Computed values

1. In3Al3Sb2As4 (space group P3m1): PBEsol+SOC calculated bandgap energy 0.00 eV
2. Al5AsSb4 (space group I-4), at 0.5 GPa: M06-HF calculated bandgap energy 5.51 eV
3. stannite copper zinc germanium selenide (space group I-42m): HSE03 calculated bandgap energy 0.69 eV [measured: Cu2ZnGeSe4 (I-4): band gap 1.38 eV (powder, diffuse reflectance)]
4. SrCu2O2 (space group I4_1/amd): r2SCAN+D4 calculated bandgap energy 2.08 eV [measured: band gap 3.3 eV (298 K)]
5. MgVI4 (space group R-3m), +3.6% axial strain along [11-20] at fixed cross-section: PBE0 (remark: doubtful: the k-points may have missed a band edge, or a crossing of bands) calculated bandgap energy 4.40 eV
6. GaAl2Sb3 (space group I-4m2), external pressure of 1.5 GPa: GW (G0W0 from r2SCAN) calculated bandgap energy 1.57 eV
7. BaCaO2 (space group P4/mmm): DFT (PBEsol) calculated bandgap energy 1.93 eV
8. ZrNbSiC (space group P6_3mc), lattice fixed to that of ZrNbAlC: hybrid DFT (HSE06) calculated bandgap energy 0.00 eV
9. RbLaS2 (space group R-3m): DFT (LDA) calculated bandgap energy 2.22 eV [measured: RbLaS2 (R-3m): band gap 3.84 eV (doped, band edge in photoluminescence excitation)]
10. PbHg2MgTe4 (space group I-4): DFT (LDA) calculated bandgap energy 0.72 eV
11. CsKCa2P2 (space group P4mm): hybrid DFT (HSE06) calculated bandgap energy 2.13 eV
12. CaRuO4 (space group I4_1/a), under biaxial strain of +1% in the (001) plane: r2SCAN0 calculated bandgap energy 3.26 eV
13. RbCsPdC2 (space group P3m1): hybrid DFT (HSE06) calculated bandgap energy 2.54 eV
14. Hf2CrMn3 (space group R-3m), -0.75% uniaxial strain along [1-100]: r2SCAN+rVV10 (remark: doubtful) calculated bandgap energy 0.00 eV
15. Mg2NiO3 (space group P-3m1): HSE03 calculated bandgap energy 4.78 eV
16. chalcostibite CuSbS2 (space group Pnma), +0.5% uniaxial strain along [001]: r2SCAN+rVV10 calculated bandgap energy 1.00 eV [measured: unstrained CuSbS2 (Pnma): band gap 1.5 eV (approximate)]
17. rutile tin dioxide, ε_biax = +3.6% in the (110) plane, all other strains zero: DFT (r2SCAN) calculated bandgap energy 0.92 eV [measured: unstrained SnO2 (tetragonal, P42/mnm): band gap 3.6 eV]
18. Te2Se (space group P6_3mc): HSE06+D3 calculated bandgap energy 0.84 eV
19. LaAgAs (space group P6_3/mmc): DFT (LDA) calculated bandgap energy 0.00 eV
20. LaSnSbO6 (space group P312): r2SCAN+D3(BJ) calculated bandgap energy 4.04 eV
21. Zr6C5 (space group C2/m), lattice fixed to that of Ti6C5: DFT (PBEsol) calculated bandgap energy 0.00 eV
22. Zr3Cu (space group P4/mmm): optB86b-vdW calculated bandgap energy 0.00 eV
23. BaLiN (space group I4mm): AM05 calculated bandgap energy 0.71 eV
24. TaN2F4 (space group P-1), +1.5% uniaxial deformation along [001]: HSE12s calculated bandgap energy 0.00 eV